DFT results

Calculations on zirconium chloronitride (R-3m, No. 166) (-1.5% biaxial strain in the (0001) plane) with rev-vdW-DF2 yield a mean atomic volume of 17.0 A^3/atom. In the lab, unstrained ZrNCl (R-3m) shows a volume of 17.29 Å³/atom (diffraction). With DFT-PBE, we obtain for Hf3Si3N8 (C2, No. 5) (remark: doubtful: it includes the strain energy of another functional's geometry) a formation energy per atom of -1.26 eV per atom.